Calculated properties

CaSb2S4 (space group R-3m) by r²SCAN+D3(BJ) → mean electron effective mass 0.31 m_e
Hf2GeN4 (space group I-42d), -1.2% uniaxial strain along [001] by r²SCAN+D3(BJ)-ATM+SOC → energy relative to the unstrained cell 1.508 meV/atom, uniaxial stress, positive in tension -3.228 GPa
TaNiIr2 (space group I-4m2) by HSE06 hybrid DFT → lowest optical phonon at the zone centre (negative if imaginary) 46.02 cm⁻¹
CuZr2 (space group C2/m) by r2SCAN meta-GGA → volume 19 Å³/atom; vs measured: CuZr2 (I4/mmm): volume = 19.33 Å³/atom (diffraction)
Zn2SeTe (space group P3m1) by r2SCAN meta-GGA → volume 26 Å³/atom
KTlPb2Br6 (space group R3) by rev-vdW-DF2 (remark: without LO-TO splitting) → highest zone-center phonon frequency 140 cm-1
ZnIn2Se4 (space group P-42m), +1% biaxial strain in the (001) plane by GW (G0W0 from r²SCAN) → theoretical band gap 2.0 eV; vs measured: unstrained ZnIn2Se4 (defect chalcopyrite, I-4): band gap = 1.82 eV (298 K)
Ag2NiGeS4 (space group I-4) by vdW-DF2 → net magnetic moment 0.2 μB/atom
Hg7Sn (space group Fm-3m) by DFT (PBEsol) → volume 24 Å³/atom
Rh3AuAl4 (space group P4/mmm) by HISS+SOC → theoretical band gap 0.0 eV
Ti4ZrC4 (space group I4/m) by DFT-LDA → density of states within about 0.2 eV of the Fermi level 0.320 states/eV per atom
HfIn (space group P21/m) by BLYP → density of states within about 0.2 eV of the Fermi level 0.822 states/eV per atom, mean Fermi velocity 3.992 10⁵ m/s
K2HgSiS4 (space group I-42m) by HSE06 hybrid DFT → volume 28 Å³/atom
LaY3Se8 (space group Cm) by DFT (PBEsol) → volume 27 Å³/atom
V2W (space group P-3m1) by DFT (PBEsol) → resistivity times mean free path, ρλ (mean over directions) 5.315 10⁻¹⁶ Ω m², resistivity times mean free path, ρλ (in the basal plane) 5.209 10⁻¹⁶ Ω m², resistivity times mean free path, ρλ (along c) 5.541 10⁻¹⁶ Ω m², Poisson's ratio (Hill average) 0.379, longitudinal speed of sound in a polycrystal 5.308 km/s, transverse speed of sound in a polycrystal 2.348 km/s
MnFe2Ni (space group I4/mmm) by HSE12s (remark: doubtful) → volume 14 Å³/atom
CdInAlSe3Te (space group P1) by vdW-DF3-opt2 → formation energy -0.6 eV/atom
CaTa2O6 (space group P4/mmm) by PET-OMat-S (machine-learned potential) → lowest optical phonon at the zone centre (negative if imaginary) -35.57 cm⁻¹
Hf2SnSTe4Se (space group P1) by r²SCAN+D3(BJ) (remark: doubtful: it relaxed to a cell whose proportions differ from the given one's by over 8%) → density of states within about 0.4 eV of the Fermi level 0.322 states/eV per atom, shear modulus (Hill average) 13.31 GPa, Young's modulus (Hill average) 33.43 GPa, highest zone-centre vibration of the computed cell 293.4 cm⁻¹, energy of mixing from Hf2SnSSe5 and Hf2SnSTe5 in the Cm structure 10.21 meV/atom, Poisson's ratio (Hill average) 0.256
Na2CdZn3AlGaS8 (space group P1) by HSE06 hybrid DFT → volume 22 Å³/atom
SrScNiAs2 (space group I-4m2) by PET-OMat-S (machine-learned potential) → lowest optical phonon at the zone centre (negative if imaginary) 89.76 cm⁻¹
LaTiTaO6 (space group P-31c), -0.5% (0001) biaxial strain by DFT (PBEsol) (remark: without LO-TO splitting) → highest zone-center phonon frequency 746 cm-1
GaAs (space group P42/mnm) by r2SCAN meta-GGA → theoretical band gap 1.0 eV; vs measured: GaAs (phase not stated): band gap = 1.43 eV (near room temperature)
MoP (space group P-6m2), +1.5% biaxial strain in the (11-20) plane by rSCAN → density of states within about 0.2 eV of the Fermi level 0.386 states/eV per atom, mean Fermi velocity 6.257 10⁵ m/s
Ga4SbAsBi2 (space group I-4) by r²SCAN+D4 (remark: doubtful: it includes the strain energy of another functional's geometry) → energy of mixing from Ga2SbBi and Ga2AsBi in the I-42d structure 5.120 meV/atom
RbCdBiI6 (space group P312), at a pressure of 3 GPa by r2SCAN meta-GGA → lattice constant a 7.662 Å, lattice constant c 7.134 Å, density 5.349 g/cm³, mean distance to the nearest neighbour 3.004 Å, shortest distance from Cd to its first shell of neighbours 2.944 Å, longest distance from Cd to its first shell of neighbours 2.944 Å
BS (space group P-3m1) by HSE06 hybrid DFT → theoretical smallest direct gap 4.331 eV
Sr3CaHg8 (space group Cm) by r2SCAN meta-GGA → theoretical band gap 0.0 eV
BaSr2O3 (space group Cmcm) by rigid-ion Morse (force field) → shear modulus (Hill average) 32.85 GPa, Young's modulus (Hill average) 84.40 GPa, highest zone-centre vibration of the computed cell 506.5 cm⁻¹, energy of mixing from BaO and SrO in the P63/mmc structure 14.86 meV/atom, Poisson's ratio (Hill average) 0.284, longitudinal speed of sound in a polycrystal 4.482 km/s
Ag4CaP2 (space group R-3m) by DFT (PBEsol) → lowest optical phonon at the zone centre (negative if imaginary) 61.77 cm⁻¹
Sn3GeO8 (space group P-4m2), at a pressure of 5 GPa by r2SCAN meta-GGA (remark: without LO-TO splitting) → highest zone-center phonon frequency 825 cm-1
HgI3 (space group C2) by r2SCAN meta-GGA → theoretical smallest direct gap 2.115 eV